Computed values

orthorhombic C1 Ge2 Si2 Sn1 [Imm2], +1.2% biaxial strain in the (001) plane
functional: PBE
DOS near EF (about ±0.2 eV): 0.225 states/eV per atom

BaSrTi2O6 [P4/mmm], -1.5% biaxial strain in the (110) plane
functional: PBEsol
hole effective mass (harmonic mean over directions): 1.162 mₑ
strain energy: 7.190 meV atom⁻¹
average of the two in-plane principal stresses (tension taken as positive): -6.097 GPa

orthorhombic Hg1 Pb1 Se1 Te1 [Pmm2]
functional: revTPSS
remark: doubtful: so small a gap may close between the k-points
computed VBM–CBM gap: 0.08 eV

Heusler LiAg2In [Fm-3m]
functional: PBE
DOS near EF (about ±0.2 eV): 0.286 states/eV per atom
average Fermi velocity: 12.22 10⁵ m/s

trigonal Nb1 S1 Se3 Ta1 [P3m1], +3% biaxial strain in the (0001) plane, other dimensions held
functional: PBE+rVV10L
computed VBM–CBM gap: 0.00 eV

tetragonal Hf3 O10 Ti2 [I4/mmm]
functional: PBEsol
remark: doubtful
hole effective mass (harmonic mean over directions): 0.653 mₑ

tetragonal Ba1 H4 Sr1 [P4/mmm]
functional: LDA
lowest zone-center optical phonon frequency (negative if imaginary): 95.25 1/cm

orthorhombic lanthanum gallate
functional: PBE
computed VBM–CBM gap: 3.30 eV
lab value: band gap = 4.4 eV

hcp Pd [P63/mmc]
functional: r2SCAN
computed VBM–CBM gap: 0.00 eV
lab value: Pd (Fm-3m): band gap = 0 eV (a metal, no gap)

monoclinic Ge1 Si1 [Cm]
functional: Tersoff (force field)
atomic volume: 23.4 Å³/atom

rhombohedral Co3 Fe1 [R-3m]
functional: PBEsol
DOS near EF (about ±0.2 eV): 1.035 states/eV per atom
average Fermi velocity: 3.119 10⁵ m/s
spin polarization P close to the Fermi level: -59.78 %
largest local spin magnetic moment μ_spin: 2.311 μ_B

tetragonal tungsten triselenide [P4/ncc], -1% biaxial strain in the (001) plane
functional: r2SCAN+rVV10
hole effective mass (harmonic mean over directions): 1.313 mₑ

CaMn2SbBi [P3m1], -0.8% uniaxial strain along [11-20]
functional: PET-OMat-S (machine-learned potential)
atomic volume: 27.1 Å³/atom

tetragonal Cu1 Sn4 [I4/mmm]
functional: PBEsol
E_f: 0.07 eV per atom

tetragonal S1 Se1 Zn2 [P-4m2], -1% biaxial strain in the (001) plane
functional: CHGNet 0.3.0 (machine-learned potential)
lowest zone-center optical phonon frequency (negative if imaginary): 78.10 1/cm

tin diselenide, two-dimensional structure
functional: AM05
electron affinity χ: 5.17 eV